First-principles data

Calculations on Na (Im-3m) (+2.25% shear strain between [110] and [001]) with RPBE yield a calculated energy band gap of 0.00 eV. Experiment gives unstrained Na (bcc, Im-3m) a band gap of 0 eV (a metal, no gap).
Calculations on ZrHf2CN2 (P-3m1) with DFT-LDA yield a calculated energy band gap of 0.00 eV.
With DFT (PBE), we obtain for HfNbN2 (P-6m2) a calculated energy band gap of 0.00 eV.
Calculations on ordered AlP0.5Sb0.5 (P-4m2) (+1.5% [001] uniaxial strain) with HSE06 hybrid DFT yield a calculated energy band gap of 1.14 eV.
With GW (G0W0 from PBE), we obtain for carbon (C) (Fd-3m) (ε_biax = -1% in the (001) plane) a calculated energy band gap of 5.31 eV. As measured, unstrained C (diamond II, Fd-3m) has a band gap of 5.47 eV.
Calculations on zinc monoselenide (ZnSe) (at p = 1 GPa) with GW (G0W0 from PBEsol) yield a calculated energy band gap of 2.41 eV. As measured, ZnSe (zincblende, F-43m) at ambient pressure has a band gap of 2.67 eV.
With HSE06+D3(BJ), we obtain for antifluorite Li2S (Fm-3m) a calculated energy band gap of 4.34 eV.
Calculations on IrNb3 (Pm-3n) (in the Nb3Au lattice) with DFT (PBE) yield a calculated energy band gap of 0.00 eV. When unstrained IrNb3 (A15, Pm-3n) is measured, the band gap is 0 eV (a metal, no gap).
With DFT (PBE), we obtain for layered α-lithium aluminium oxide (+1.6% (11-20) biaxial strain, out-of-plane dimension fixed) a calculated energy band gap of 6.12 eV.
With DFT-LDA, we obtain for Rh3AlBe2 (P-3m1) a calculated energy band gap of 0.00 eV.
Calculations on rock-salt sodium fluoride (-1% [111] uniaxial strain) with HSE06@PBE yield a calculated energy band gap of 8.45 eV. As measured, unstrained NaF (Fm-3m) has a band gap of 11.0 eV.
Calculations on Be2TeS (P-4m2) with HSE06@PBE yield a calculated energy band gap of 2.31 eV.
Calculations on ordered Mg0.5Zn0.5O (P3m1) with HSE06@PBE yield a calculated energy band gap of 3.59 eV. In the lab, Mg0.5Zn0.5O (alloy, P63mc) shows a band gap of 4.5 eV (film).
Calculations on moissanite-6H (carborundum) (ε_biax = +1.6% in the (11-20) plane) with GFN1-xTB (tight binding) yield a calculated energy band gap of 2.16 eV. In experiments on unstrained SiC (6H, P63mc), the band gap is 3.0 eV (298 K).
Calculations on IrO2 (P42/mnm) (-1.2% biaxial strain in the (001) plane) with BLYP yield a calculated energy band gap of 0.00 eV. Experiment gives unstrained IrO2 (rutile, P42/mnm) a band gap of 0 eV (metallic, no gap).
With HSE06@PBE, we obtain for cristobalite-type BPO4 (I-4) a calculated energy band gap of 9.40 eV.
With GW (G0W0 from PBE), we obtain for rock-salt PbSe (Fm-3m) a calculated energy band gap of 0.59 eV. As measured, it has a band gap of 0.27 eV (approximate).
With DFT (PBEsol), we obtain for barium monosulfide (BaS) (Fm-3m) (in the PbS lattice) a calculated energy band gap of 1.40 eV. Measurements on unstrained BaS (rock salt, Fm-3m) find a band gap of 3.8 eV (indirect).
With HSE06@PBE, we obtain for Ba2AsCl (R-3m) a calculated energy band gap of 1.71 eV.
With DFT-LDA, we obtain for cadmium(II) telluride (CdTe) (ε_biax = +0.5% in the (001) plane) a calculated energy band gap of 0.61 eV. In experiments on unstrained CdTe (cubic, F-43m), the band gap is 1.45 eV.
With DFT-LDA, we obtain for HgCaO2 (R-3m) a calculated energy band gap of 2.21 eV.
With DFT (PBEsol), we obtain for NbTa2CN2 (P-6m2) a calculated energy band gap of 0.00 eV.
Calculations on rhombohedral barium metatitanate (+3% axial strain along [0001] at fixed cross-section) with GW (G0W0 from PBE) yield a calculated energy band gap of 4.15 eV. Experimentally, BaTiO3 (perovskite) has a band gap of 3.2 eV (approximate, undoped).
With DFT (PBE), we obtain for Na2ICl (P4/mmm) a calculated energy band gap of 4.03 eV.
Calculations on B2NP (P-4m2) (-1% [001] uniaxial strain) with GFN1-xTB (tight binding) yield a calculated energy band gap of 2.88 eV.
With GLLB-SC, we obtain for HgSrO2 (R-3m) (ε_biax = -0.75% in the (0001) plane) a calculated energy band gap of 4.52 eV.
With DFT-LDA, we obtain for SnSi5 (I-4m2) (+3% (001) biaxial strain, out-of-plane dimension fixed) a calculated energy band gap of 0.17 eV.
With DFT (PBEsol), we obtain for Na4BrF3 (Pm-3m) a calculated energy band gap of 5.00 eV.
Calculations on BiAgMg (F-43m) with DFT-LDA yield a calculated energy band gap of 0.00 eV.
Calculations on CaSnN2 (R-3m) with DFT (PBEsol) yield a calculated energy band gap of 0.20 eV.
Calculations on HfZr2C3 (P-3m1) (on the lattice of HfTa2C3) with DFT (PBE) yield a calculated energy band gap of 0.00 eV.
Calculations on Cs2GeCl6 (Fm-3m) with HSE06@PBE yield a calculated energy band gap of 3.51 eV.